{"compound": "Zr2SbAs3S12", "space_group": "Pm", "method": "DFT (r2SCAN)", "conduction-band effective mass [m_0]": 0.85}
{"compound": "TiCo", "space_group": "Pm-3m", "method": "revTPSS", "remark": "doubtful", "net magnetization [Bohr magnetons per atom]": 0.44}
{"compound": "ordered In0.5Ga0.5S0.5Te0.5", "space_group": "Pm", "system": "(001) in-plane biaxial strain of +2.4%", "method": "MACE-MPA-0 (machine-learned potential)", "E(ε) − E(0) [meV/atom]": 2.600, "half-trace of the in-plane stress tensor (compression negative) [GPa]": 0.794}
{"compound": "Au2ZnGeS4", "space_group": "I-42m", "method": "MACE-MPA-0 (machine-learned potential)", "formation enthalpy [eV per atom]": -0.22}
{"compound": "In4BP5", "space_group": "Cm", "method": "PET-OMAD-S (machine-learned potential)", "formation enthalpy [eV per atom]": -0.09}
{"compound": "ordered Ga0.5Al1.5O3", "space_group": "Pm", "system": "(001) in-plane biaxial strain of +1.6%", "method": "PET-OMAD-S (machine-learned potential)", "volume [Å³/atom]": 9.7}
{"compound": "YGaAl2N4", "space_group": "P-42m", "system": "+1% uniaxial strain along [001]", "method": "DFT (PBEsol)", "calculated band gap Eg [eV]": 1.79}
{"compound": "FeCoNi2B2", "space_group": "Fmm2", "system": "[010] axis strained uniaxially by +1.2%", "method": "RPBE", "calculated band gap Eg [eV]": 0.00}
{"compound": "antifluorite Li2Se", "method": "r2SCAN+D3(BJ)", "volume [Å³/atom]": 17.5, "measured": "volume = 18.05 Å³/atom (diffraction)"}
{"compound": "RbYCr2O6", "space_group": "P4/mmm", "system": "[100] axis strained uniaxially by -2.4%", "method": "DFT (PBE)", "net magnetization [Bohr magnetons per atom]": 0.40}
{"compound": "PtPdSi", "space_group": "F-43m", "system": "-1.5% uniaxial strain along [001]", "method": "DFT-LDA", "volume [Å³/atom]": 14.8}
{"compound": "CuMnO2", "space_group": "P-1", "system": "under 1.5 GPa", "method": "DFT (r2SCAN)", "harmonic mean of the directional hole effective masses [m_0]": 2.054, "maximum site-projected spin moment [μB]": 3.690, "measured": "CuMnO2 (triclinic, magnetically ordered, P-1) at ambient pressure: ordered moment = 3.05 μB (powder, for Mn, earlier neutron diffraction)"}